Calculated properties

HfZrAs4 (space group Pmn21), +1.5% biaxial strain in the (100) plane by MACE-MPA-0 (machine-learned potential) -> average volume per atom 19.4 Å^3/atom
ordered In$_{0.5}$Ga$_{0.5}$Sb (space group Ima2) by DFT (PBEsol) -> average volume per atom 31.4 Å^3/atom
Ca$_{2}$WMoO$_{8}$ (space group C2) by DFT (PBE) -> average volume per atom 14.3 Å^3/atom
InB$_{2}$N$_{3}$ (space group C2/m) by DFT (PBEsol) -> average volume per atom 11.6 Å^3/atom
K$_{6}$CdTe$_{4}$ (space group P6$_{3}$mc) by DFT (PBE) -> average volume per atom 41.7 Å^3/atom
ordered Mg$_{0.6}$Zn$_{0.4}$O (space group I4/mmm) by r2SCAN meta-GGA -> average volume per atom 9.5 Å^3/atom
ZrPtSi$_{2}$ (space group Pmn2$_{1}$), biaxially strained by -1.5% in the (001) plane by MACE-MPA-0 (machine-learned potential) -> average volume per atom 15.5 Å^3/atom
In4PAs2Sb (space group Cm) by revPBE+D3(BJ) -> average volume per atom 29.0 Å^3/atom
boron nitride (BN) (space group Fmm2), biaxially strained by +3% in the (010) plane by GFN1-xTB (tight binding) -> average volume per atom 9.8 Å^3/atom [measured: unstrained BN (F-43m): volume 5.91 Å³/atom (diffraction)]
MoNi$_{2}$Al (space group Fm-3m) by DFT (PBEsol) -> average volume per atom 12.5 Å^3/atom
Sr$_{2}$TiSnO$_{6}$ (space group P4/mmm), at 2.5 GPa by rigid-ion Morse (force field) -> average volume per atom 12.6 Å^3/atom
spinel zinc gallium oxide (space group Fd-3m) by DFT (PBEsol) -> average volume per atom 10.4 Å^3/atom